Simulation summary

| Compound | Space group | Theory | Result | experimental value |
|---|---|---|---|---|
| rock-salt rubidium hydride | - | vdW-DF-cx | lattice parameter a 5.973 Å | a = 6.037 Å (rock salt, X-ray diffraction) |
| cubic Bi12GeO20 | I23, no. 197 | optB88-vdW | lattice parameter a 10.229 Å | a = 10.146 Å (single crystal) |
| Nb2CAs MAX phase | P6_3/mmc, no. 194 | PBE+D3 | lattice parameter a 3.295 Å; unit-cell edge length c 11.911 Å | a = 3.31, c = 11.9 Å (MAX phase) |
| 1T-zirconium diselenide | - | PBE+D3 | lattice parameter a 3.736 Å; unit-cell edge length c 6.036 Å | a = 3.79, c = 6.18 Å (CdI2 type) |
| 3C-SiC | F-43m | r²SCAN | lattice parameter a 4.356 Å | a = 4.36 Å (3C, 300 K) |
| rhombohedral antimony triiodide | - | PBE0 | lattice parameter a 7.833 Å; unit-cell edge length c 22.743 Å | a = 7.48 Å (BiI3 type) |
| delafossite LaCuO2 | R-3m | r2SCAN+rVV10 | lattice parameter a 3.839 Å; unit-cell edge length c 16.845 Å | a = 3.833, c = 17.092 Å (delafossite) |
| orthorhombic lithium thiogermanate | Pnma, no. 62 | HSE06+D3 | lattice parameter a 13.733 Å; unit-cell edge length b 7.558 Å; unit-cell edge length c 6.002 Å | a = 14.034, b = 7.755, c = 6.15 Å (diffraction, on the paper's own axes) |